Mg<sub>2</sub>TeS in P3m1 by r²SCAN+rVV10 => ratio of bulk to shear moduli (K/G) 2.93, longitudinal wave velocity 4.63 km s⁻¹, transverse elastic wave velocity v<sub>t</sub> 2.24 km s⁻¹, mean sound velocity v<sub>m</sub> 2.52 km s⁻¹, characteristic Debye temperature Θ 249 K, theoretical minimum κ<sub>L</sub> 0.56 W/m·K
La<sub>3</sub>BN<sub>3</sub> in P4/mmm by r2SCAN (remark: metallic, and in good metals electrons carry most of the heat) => ratio of bulk to shear moduli (K/G) 1.97, longitudinal wave velocity 5.42 km s⁻¹, transverse elastic wave velocity v<sub>t</sub> 2.98 km s⁻¹, mean sound velocity v<sub>m</sub> 3.32 km s⁻¹, characteristic Debye temperature Θ 388 K, theoretical minimum κ<sub>L</sub> 0.98 W/m·K
C<sub>16</sub>H<sub>22</sub>N<sub>10</sub>O<sub>10</sub> in P-1 by r²SCAN+rVV10 => ratio of bulk to shear moduli (K/G) 2.20, longitudinal wave velocity 3.73 km s⁻¹, transverse elastic wave velocity v<sub>t</sub> 1.99 km s⁻¹, mean sound velocity v<sub>m</sub> 2.22 km s⁻¹, characteristic Debye temperature Θ 320 K, theoretical minimum κ<sub>L</sub> 1.0 W/m·K
hexagonal Y<sub>2</sub>O<sub>3</sub> in P-3m1 by r2SCAN => ratio of bulk to shear moduli (K/G) 2.91, longitudinal wave velocity 6.32 km s⁻¹, transverse elastic wave velocity v<sub>t</sub> 3.07 km s⁻¹, mean sound velocity v<sub>m</sub> 3.44 km s⁻¹, characteristic Debye temperature Θ 430 K, theoretical minimum κ<sub>L</sub> 1.2 W/m·K [experiment: Y2O3 (Ia-3): longitudinal speed of sound 6.931 km/s (polycrystal, 99.7% dense, ultrasonic); Y2O3 (cubic, Ia-3): transverse speed of sound 3.609 km/s (polycrystal, 298 K, resonance), Debye temperature 465 K (single crystal)]
ZrTa<sub>2</sub>Nb<sub>2</sub> in R-3m by r2SCAN (remark: metallic, and in good metals electrons carry most of the heat) => ratio of bulk to shear moduli (K/G) 4.60, longitudinal wave velocity 4.29 km s⁻¹, transverse elastic wave velocity v<sub>t</sub> 1.76 km s⁻¹, mean sound velocity v<sub>m</sub> 1.99 km s⁻¹, characteristic Debye temperature Θ 223 K, theoretical minimum κ<sub>L</sub> 0.61 W/m·K
Ag4GeP10 in R3m by r2SCAN (remark: metallic, and in good metals electrons carry most of the heat) => ratio of bulk to shear moduli (K/G) 1.99, longitudinal wave velocity 5.01 km s⁻¹, transverse elastic wave velocity v<sub>t</sub> 2.75 km s⁻¹, mean sound velocity v<sub>m</sub> 3.07 km s⁻¹, characteristic Debye temperature Θ 338 K, theoretical minimum κ<sub>L</sub> 0.80 W/m·K
ZnMn<sub>3</sub>O<sub>7</sub> in R-3 by r²SCAN+U+rVV10 => ratio of bulk to shear moduli (K/G) 2.35, longitudinal wave velocity 6.18 km s⁻¹, transverse elastic wave velocity v<sub>t</sub> 3.22 km s⁻¹, mean sound velocity v<sub>m</sub> 3.60 km s⁻¹, characteristic Debye temperature Θ 489 K, theoretical minimum κ<sub>L</sub> 1.5 W/m·K
Li<sub>7</sub>CuSi<sub>2</sub> in Pnma by r2SCAN (remark: metallic, and in good metals electrons carry most of the heat) => ratio of bulk to shear moduli (K/G) 1.70, longitudinal wave velocity 6.03 km s⁻¹, transverse elastic wave velocity v<sub>t</sub> 3.46 km s⁻¹, mean sound velocity v<sub>m</sub> 3.84 km s⁻¹, characteristic Debye temperature Θ 464 K, theoretical minimum κ<sub>L</sub> 1.2 W/m·K
Y3Co4 in Immm by r2SCAN (remark: metallic, and in good metals electrons carry most of the heat) => ratio of bulk to shear moduli (K/G) 2.27, longitudinal wave velocity 4.69 km s⁻¹, transverse elastic wave velocity v<sub>t</sub> 2.47 km s⁻¹, mean sound velocity v<sub>m</sub> 2.76 km s⁻¹, characteristic Debye temperature Θ 306 K, theoretical minimum κ<sub>L</sub> 0.74 W/m·K
Zr<sub>6</sub>RuGa<sub>2</sub> in P-62m by r2SCAN (remark: metallic, and in good metals electrons carry most of the heat) => ratio of bulk to shear moduli (K/G) 2.19, longitudinal wave velocity 5.07 km s⁻¹, transverse elastic wave velocity v<sub>t</sub> 2.70 km s⁻¹, mean sound velocity v<sub>m</sub> 3.02 km s⁻¹, characteristic Debye temperature Θ 330 K, theoretical minimum κ<sub>L</sub> 0.78 W/m·K
Y<sub>3</sub>Rh<sub>4</sub>B<sub>4</sub>C<sub>3</sub> in I4/mmm by r2SCAN (remark: metallic, and in good metals electrons carry most of the heat) => ratio of bulk to shear moduli (K/G) 2.74, longitudinal wave velocity 6.38 km s⁻¹, transverse elastic wave velocity v<sub>t</sub> 3.16 km s⁻¹, mean sound velocity v<sub>m</sub> 3.55 km s⁻¹, characteristic Debye temperature Θ 451 K, theoretical minimum κ<sub>L</sub> 1.3 W/m·K
SrAuCd in Pnma by r2SCAN (remark: metallic, and in good metals electrons carry most of the heat) => ratio of bulk to shear moduli (K/G) 2.70, longitudinal wave velocity 3.01 km s⁻¹, transverse elastic wave velocity v<sub>t</sub> 1.50 km s⁻¹, mean sound velocity v<sub>m</sub> 1.68 km s⁻¹, characteristic Debye temperature Θ 169 K, theoretical minimum κ<sub>L</sub> 0.38 W/m·K
Y<sub>2</sub>Ni<sub>5</sub>B<sub>4</sub> in C2/m by r2SCAN (remark: metallic, and in good metals electrons carry most of the heat) => ratio of bulk to shear moduli (K/G) 2.02, longitudinal wave velocity 6.49 km s⁻¹, transverse elastic wave velocity v<sub>t</sub> 3.54 km s⁻¹, mean sound velocity v<sub>m</sub> 3.95 km s⁻¹, characteristic Debye temperature Θ 517 K, theoretical minimum κ<sub>L</sub> 1.5 W/m·K
LiBa<sub>4</sub>W<sub>2</sub>N<sub>7</sub> in P2/c by r2SCAN => ratio of bulk to shear moduli (K/G) 2.02, longitudinal wave velocity 4.10 km s⁻¹, transverse elastic wave velocity v<sub>t</sub> 2.24 km s⁻¹, mean sound velocity v<sub>m</sub> 2.50 km s⁻¹, characteristic Debye temperature Θ 281 K, theoretical minimum κ<sub>L</sub> 0.68 W/m·K
Li<sub>2</sub>Sr<sub>3</sub> in P4<sub>2</sub>/mnm by r2SCAN (remark: metallic, and in good metals electrons carry most of the heat) => ratio of bulk to shear moduli (K/G) 1.68, longitudinal wave velocity 3.24 km s⁻¹, transverse elastic wave velocity v<sub>t</sub> 1.86 km s⁻¹, mean sound velocity v<sub>m</sub> 2.07 km s⁻¹, characteristic Debye temperature Θ 177 K, theoretical minimum κ<sub>L</sub> 0.32 W/m·K
ZnIn<sub>2</sub>VO<sub>6</sub> in P1 by r²SCAN+U => ratio of bulk to shear moduli (K/G) 2.15, longitudinal wave velocity 5.80 km s⁻¹, transverse elastic wave velocity v<sub>t</sub> 3.11 km s⁻¹, mean sound velocity v<sub>m</sub> 3.47 km s⁻¹, characteristic Debye temperature Θ 458 K, theoretical minimum κ<sub>L</sub> 1.3 W/m·K
La<sub>3</sub>ONSe<sub>2</sub> in C2/m by r2SCAN => ratio of bulk to shear moduli (K/G) 1.86, longitudinal wave velocity 3.81 km s⁻¹, transverse elastic wave velocity v<sub>t</sub> 2.13 km s⁻¹, mean sound velocity v<sub>m</sub> 2.38 km s⁻¹, characteristic Debye temperature Θ 244 K, theoretical minimum κ<sub>L</sub> 0.54 W/m·K
glaserite-type Na<sub>3</sub>Fe(PO<sub>4</sub>)<sub>2</sub> by r²SCAN+U => ratio of bulk to shear moduli (K/G) 1.84, longitudinal wave velocity 6.65 km s⁻¹, transverse elastic wave velocity v<sub>t</sub> 3.73 km s⁻¹, mean sound velocity v<sub>m</sub> 4.15 km s⁻¹, characteristic Debye temperature Θ 551 K, theoretical minimum κ<sub>L</sub> 1.6 W/m·K
hexagonal LaBr<sub>3</sub> by r²SCAN+rVV10 => ratio of bulk to shear moduli (K/G) 2.00, longitudinal wave velocity 3.31 km s⁻¹, transverse elastic wave velocity v<sub>t</sub> 1.81 km s⁻¹, mean sound velocity v<sub>m</sub> 2.02 km s⁻¹, characteristic Debye temperature Θ 192 K, theoretical minimum κ<sub>L</sub> 0.39 W/m·K
ZrCoNi<sub>2</sub> in P4/mmm by r2SCAN (remark: metallic, and in good metals electrons carry most of the heat) => ratio of bulk to shear moduli (K/G) 1.91, longitudinal wave velocity 5.94 km s⁻¹, transverse elastic wave velocity v<sub>t</sub> 3.30 km s⁻¹, mean sound velocity v<sub>m</sub> 3.67 km s⁻¹, characteristic Debye temperature Θ 467 K, theoretical minimum κ<sub>L</sub> 1.3 W/m·K
Ca<sub>4</sub>SiN<sub>4</sub> in P2<sub>1</sub>/c by r2SCAN => ratio of bulk to shear moduli (K/G) 1.86, longitudinal wave velocity 7.22 km s⁻¹, transverse elastic wave velocity v<sub>t</sub> 4.04 km s⁻¹, mean sound velocity v<sub>m</sub> 4.49 km s⁻¹, characteristic Debye temperature Θ 544 K, theoretical minimum κ<sub>L</sub> 1.4 W/m·K
Ti<sub>4</sub>RhC<sub>2</sub>Se in P-6m2 by r2SCAN (remark: metallic, and in good metals electrons carry most of the heat) => ratio of bulk to shear moduli (K/G) 2.24, longitudinal wave velocity 6.89 km s⁻¹, transverse elastic wave velocity v<sub>t</sub> 3.64 km s⁻¹, mean sound velocity v<sub>m</sub> 4.07 km s⁻¹, characteristic Debye temperature Θ 515 K, theoretical minimum κ<sub>L</sub> 1.4 W/m·K
Cs3TiF7 in P4/mbm by r2SCAN => ratio of bulk to shear moduli (K/G) 2.39, longitudinal wave velocity 3.04 km s⁻¹, transverse elastic wave velocity v<sub>t</sub> 1.58 km s⁻¹, mean sound velocity v<sub>m</sub> 1.77 km s⁻¹, characteristic Debye temperature Θ 193 K, theoretical minimum κ<sub>L</sub> 0.46 W/m·K
CaMg<sub>5</sub>S<sub>6</sub> in C2/m by r2SCAN => ratio of bulk to shear moduli (K/G) 1.45, longitudinal wave velocity 7.40 km s⁻¹, transverse elastic wave velocity v<sub>t</sub> 4.44 km s⁻¹, mean sound velocity v<sub>m</sub> 4.91 km s⁻¹, characteristic Debye temperature Θ 552 K, theoretical minimum κ<sub>L</sub> 1.3 W/m·K